DFT results

AlInP2 (P4/mmm) by SevenNet-l3i5 (machine-learned potential) -> formation energy -0.1 eV per atom
Co2SrAs2 (#139), +6.75% [001]/[110] shear strain by DFT (PBEsol) -> density of states within about 0.2 eV of the Fermi level 0.712 states/eV per atom, spin polarisation near the Fermi level 27.47 %, largest spin moment on one atom 0.428 μB, energy relative to the unstrained cell 11.56 meV/atom, shear stress 3.139 GPa
VTaCN (#160) by LAK -> volume 10 Å³ per atom
NbZrHf2N4 (#25) by MACE-MPA-0 (machine-learned potential) -> formation energy -1.6 eV per atom
lonsdaleite germanium by GFN1-xTB (tight binding) -> lowest optical phonon at the zone centre (negative if imaginary) 49.33 cm⁻¹
NbHfSrBaO6 (#129) by AM05 (remark: doubtful: it includes the strain energy of another functional's geometry) -> energy relative to the F-43m order -3.762 meV/atom
Ni3Fe (R-3m), +1% biaxial strain in the (11-20) plane, other dimensions held by DFT-LDA -> magnetic moment 1.1 μB per atom; vs observed: unstrained Ni3Fe (Cu3Au type, Pm-3m): saturation moment per atom = 1.2 μB (ordered, approximate)
rhombohedral silver bismuth selenide by DFT (PBEsol) -> volume 24 Å³ per atom; vs observed: volume = 24.77 Å³/atom (diffraction)
Hf2ZrTaSe8 (P2/m), +1% uniaxial strain along [010] by DFT (PBE) (remark: doubtful) -> density of states within about 0.4 eV of the Fermi level 0.268 states/eV per atom
VNbN2 (#174), biaxially strained by +1.5% in the (0001) plane by DFT (PBEsol) -> lattice constant a 4.982 Å, lattice constant c 5.467 Å, density 7.286 g/cm³, mean distance to the nearest neighbour 2.124 Å, shortest distance from Nb to its first shell of neighbours 2.169 Å, longest distance from Nb to its first shell of neighbours 2.203 Å
SnCdMgGeO6 (#146), at the lattice parameters of MgZnSnGeO6 by DFT (PBEsol) -> mean distance to the nearest neighbour 1.944 Å, mean distance from the Cd site to its 6 nearest neighbours 2.285 Å
sulfur (S) (#154), -3% strain applied along the [1-100] axis by r2SCAN+D3(BJ) -> computed band gap 1.8 eV; vs observed: unstrained S (orthorhombic, Fddd): band gap = 2.6 eV
GeBiSbSe4, freestanding sheet by DFT (PBEsol) -> lattice constant a 3.991 Å, mean distance to the nearest neighbour 2.780 Å, height between the outermost atoms 10.36 Å, shortest distance from Bi to its first shell of neighbours 2.849 Å, longest distance from Bi to its first shell of neighbours 3.035 Å
ordered Ge0.25Si0.75O2 (#5), under an applied pressure of 16 GPa by DFT-LDA -> volume 10 Å³ per atom
PtSnSe4, freestanding sheet, isotropic in-plane strain of -2% by DFT (PBEsol) -> mean distance to the nearest neighbour 2.525 Å, height between the outermost atoms 3.064 Å, shortest distance from Se to its first shell of neighbours 2.496 Å, longest distance from Se to its first shell of neighbours 2.679 Å
ScB2N3 (#194), at the lattice parameters of AlB2N3 by DFT-LDA -> density of states within about 0.4 eV of the Fermi level 0.232 states/eV per atom